We ran r2SCAN+D3(BJ)-ATM on the (11-20) surface of Cd3Hg2S3Se2 [R3m] (4.3 Å film) and found that its ionization potential is 5.87 eV.
We ran PET-OMAD-S (machine-learned potential) on SnGeSi4 [P-1] and found that its energy of formation is 0.06 eV per atom.
We ran PBEsol on the (001) surface of WCr2Si6 [C222] (19.2 Å film) (remark: doubtful) and found that its surface energy is 2.10 J/m².
When Zr3Ti3NiAl2 [Amm2] is calculated with SevenNet-0 (machine-learned potential), the bulk modulus is 98 GPa.
We ran PBE on a neutral F vacancy (site 4 of 4) in AlF3 [Cmcm] (24-atom cell, F-rich) and found that its defect formation energy is 6.65 eV.
We ran SevenNet-l3i5 (machine-learned potential) on the (10-10) facet of Li5Bi [R32] (9.1 Å film) and found that its surface energy is 0.35 J/m².
We ran PBEsol on a chlorine-on-carbon substitution (Cl_C) in V2AlC MAX phase [P63/mmc] (25% Cl) and found that its density of states within about 0.4 eV of the Fermi level is 0.661 states/eV per atom.
We ran HSE06@PBE on the (0001) surface of SnO2 [P3221] (10.6 Å film) and found that its ionization potential is 8.87 eV. Measurements on SnO2 (rutile, P42/mnm) find an ionisation energy of 8.5 eV.